With DFT-PBEsol, we obtain for orthorhombic NaHg2GaS4 (Fmm2) a cell length a of 8.595 angstrom, a b of 8.598 angstrom, a lattice parameter c of 10.44 angstrom, a mass density of 5.356 g/cm³ and a nearest-neighbor distance averaged over all atoms of 2.398 angstrom.
Calculations on cubic AlN (aluminium nitride) (Fm-3m) with DFT-HSE06 yield a cell length a of 4.031 angstrom, a mass density of 4.157 g/cm³, a nearest-neighbor distance averaged over all atoms of 2.015 angstrom, a shortest bond length from N to its first coordination sphere of 2.015 angstrom and a longest N–X distance (X = first-shell neighbor) of 2.015 angstrom. Experimentally, it has a = 4.045 Å (rock-salt (B1), X-ray powder diffraction). Experimentally, AlN (hexagonal, P63mc) has a density of 3.26 g/cm³ (theoretical).
Calculations on trigonal Ta2Sn3SSe9 (P3m1) with r²SCAN+rVV10 yield a cell length a of 3.686 angstrom, a lattice parameter c of 31.04 angstrom, a mass density of 6.641 g/cm³ and a nearest-neighbor distance averaged over all atoms of 2.648 angstrom.
Calculations on Ba3RhC3N3 (P63/m) with DFT-r2SCAN yield a cell length a of 9.266 angstrom, a lattice parameter c of 5.813 angstrom, a mass density of 4.556 g/cm³, a nearest-neighbor distance averaged over all atoms of 1.756 angstrom, a shortest bond length from C to its first coordination sphere of 1.231 angstrom and a longest C–X distance (X = first-shell neighbor) of 1.231 angstrom. Experimentally, it has a = 9.233, c = 5.816 Å (293 K, synchrotron powder diffraction).
With DFT-PBEsol, we obtain for cubic Cs2SiF6 (caesium hexafluorosilicate) (Fm-3m) a cell length a of 8.826 angstrom, a mass density of 3.941 g/cm³ and a nearest-neighbor distance averaged over all atoms of 2.034 angstrom. In the lab, Cs2SiF6 (Fm-3m) shows a = 8.88 Å (K2PtCl6 type).
Calculations on Ni2Ge (P-62m) with DFT-r2SCAN yield a cell length a of 6.477 angstrom, a lattice parameter c of 2.895 angstrom, a mass density of 8.999 g/cm³ and a nearest-neighbor distance averaged over all atoms of 2.366 angstrom.
With r²SCAN+D3(BJ), we obtain for triclinic TaMo4Se10 (P1) (at 4.5 GPa) a cell length a of 5.721 angstrom, a b of 6.351 angstrom, a lattice parameter c of 8.736 angstrom, a mass density of 7.863 g/cm³, a nearest-neighbor distance averaged over all atoms of 2.510 angstrom and a shortest bond length from Ta to its first coordination sphere of 2.535 angstrom.
With DFT-PBEsol, we obtain for LaTi2FeN (P4/mmm) (at 3 GPa) a cell length a of 3.988 angstrom, a lattice parameter c of 4.985 angstrom, a mass density of 6.377 g/cm³, a nearest-neighbor distance averaged over all atoms of 2.259 angstrom and an average La-site bond length (2 nearest neighbors) of 2.492 angstrom.
Calculations on TiPt2S3Se3 (P3m1) (+1.6% biaxial strain in the (0001) plane) with HSE06+D3 yield a cell length a of 3.624 angstrom, a lattice parameter c of 16.55 angstrom, a mass density of 6.803 g/cm³, a nearest-neighbor distance averaged over all atoms of 2.446 angstrom, a shortest bond length from Pt to its first coordination sphere of 2.405 angstrom and a longest Pt–X distance (X = first-shell neighbor) of 2.467 angstrom.
With r²SCAN+D3(BJ), we obtain for rhombohedral Hf2VS6 (R-3) a cell length a of 6.088 angstrom, a lattice parameter c of 17.27 angstrom, a mass density of 5.393 g/cm³, a nearest-neighbor distance averaged over all atoms of 2.432 angstrom, a shortest bond length from Hf to its first coordination sphere of 2.516 angstrom and a longest Hf–X distance (X = first-shell neighbor) of 2.518 angstrom.
Calculations on tetragonal Ni3Ga (I4/mmm) (uniaxial strain ∥ [110]: +1.5%) with DFT-r2SCAN yield a cell length a of 3.676 angstrom, a lattice parameter c of 6.568 angstrom, a mass density of 9.199 g/cm³, a nearest-neighbor distance averaged over all atoms of 2.465 angstrom, a shortest bond length from Ga to its first coordination sphere of 2.465 angstrom and a longest Ga–X distance (X = first-shell neighbor) of 2.614 angstrom.
With DFT-r2SCAN, we obtain for orthorhombic BaCu4Se3 (Cmcm) a cell length a of 4.106 angstrom, a b of 15.09 angstrom, a lattice parameter c of 10.34 angstrom, a mass density of 6.514 g/cm³ and a nearest-neighbor distance averaged over all atoms of 2.523 angstrom.
Calculations on monoclinic ordered Pb2SnSe1.5Te1.5 (Cm) (at 1.5 GPa) with DFT-PBEsol yield a cell length a of 14.46 angstrom, a b of 4.363 angstrom, a lattice parameter c of 12.31 angstrom, a mass density of 7.980 g/cm³, a nearest-neighbor distance averaged over all atoms of 3.021 angstrom and an average Sn-site bond length (6 nearest neighbors) of 3.027 angstrom.
Calculations on hexagonal CaCo5 (P6/mmm) with DFT-r2SCAN yield a cell length a of 5.044 angstrom, a lattice parameter c of 3.825 angstrom, a mass density of 6.595 g/cm³ and a nearest-neighbor distance averaged over all atoms of 2.488 angstrom.
Calculations on trigonal InGeTe3 (P-31m) with r²SCAN+rVV10 yield a cell length a of 7.151 angstrom, a lattice parameter c of 7.224 angstrom, a mass density of 5.920 g/cm³ and a nearest-neighbor distance averaged over all atoms of 2.632 angstrom.
With DFT-PBEsol, we obtain for rhombohedral ordered CsSn0.5Ge0.5I3 (R3m) (uniaxial strain ∥ [11-20]: -2%) a cell length a of 8.448 angstrom, a lattice parameter c of 41.96 angstrom, a mass density of 4.741 g/cm³, a nearest-neighbor distance averaged over all atoms of 3.183 angstrom, a shortest bond length from Sn to its first coordination sphere of 3.021 angstrom and a longest Sn–X distance (X = first-shell neighbor) of 3.096 angstrom.